According to DFT (r2SCAN), orthorhombic ThMo2SiC [Cmcm] has an E_form of -0.50 eV/atom.
According to DFT (r2SCAN), monoclinic Al2HfO5 [P2/m] (remark: without LO-TO splitting) has a maximum zone-center phonon frequency (no LO-TO splitting) of 1114 1/cm.
At the HSE06+D3 level, rhombohedral ordered In0.5Ga0.5Te [R3m] shows a computed energy gap of 0.68 eV.
According to Boltzmann transport with scattering in proportion to the density of states (r2SCAN's bands fitted to HSE06's, with spin-orbit coupling), tetragonal Sr2PdH4 [I4/mmm] (temperature: 600, bands: hse06, doping: 20) has a Seebeck coefficient at 600 K and an electron concentration of 10²⁰ cm⁻³ with a scattering rate proportional to the density of states of -278 μV K⁻¹ and a Seebeck coefficient α at 600 K for 10²⁰ cm⁻³ hole doping with relaxation time τ ∝ 1/DOS of 208 μV K⁻¹.
At the DFT-PBEsol level, trigonal SbTe2 [P-3m1] (wavelength: 250, thickness: 10) shows a lowest principal plasma energy of 7.31 eV, a ratio of the second-largest to the largest principal plasma energy of 0.85, a reflectance (250 nm) of 44 %, a −ε′/ε″ (250 nm) of 0.91, a lightness L* of 94 and a colour coordinate a* of 0.00.
According to r2SCAN+rVV10, tetragonal SrLaNbO4 [I4mm] has a maximum local moment m_max of 0.53 Bohr magnetons, a μ_0M of 0.00 T, an abs(P(E_F)) of 0.0 % and an energy advantage of parallel spin alignment over the best alternative arrangement of -19 meV per magnetic atom.
According to r2SCAN+rVV10, NiAs-type PtSb [P63/mmc] has an E_form of -0.42 eV/atom. Experimentally, it has a formation enthalpy of -105 kJ/mol (298.15 K, direct synthesis calorimetry).
According to DFT (r2SCAN), cubic CaSc2O4 (calcium scandate) [Fd-3m] has a net spin moment of 0.00 μB/atom.
According to r2SCAN+rVV10 with independent particles and HSE06's gap, at 589 nm, CsSbS2 [C2/c] (gap: HSE06, wavelength: 589, thickness: 500) has a refractive index at 589 nm (for photon energies below the direct gap) of 2.41 and a double refraction at 589 nm (if that is longer than the direct-gap wavelength) of 0.700.
At the r2SCAN+rVV10 level, PbF2 [P-3m1] shows a mass density of 8.11 g/cm^3, a ΔE vs. competing phases of 185 meV per atom and an E_coh of 4.03 eV/atom. Experimentally, PbF2 (phase not stated) has a density of 8.445 g/cm³ (298 K) and a cohesive energy of 3.51 eV per atom (heats of formation).
According to DFT (r2SCAN), orthorhombic AgTcO4 (silver pertechnetate) [Pmn21] has an atomic volume of 15.3 Å^3/atom. Experiment gives AgTcO4 (I41/a) a volume of 13.84 Å³/atom (100 K, diffraction).
At the r2SCAN+rVV10 level, rhombohedral ordered SnI1.5Br0.5 [R-3m] shows an atomic volume of 39.5 Å^3/atom.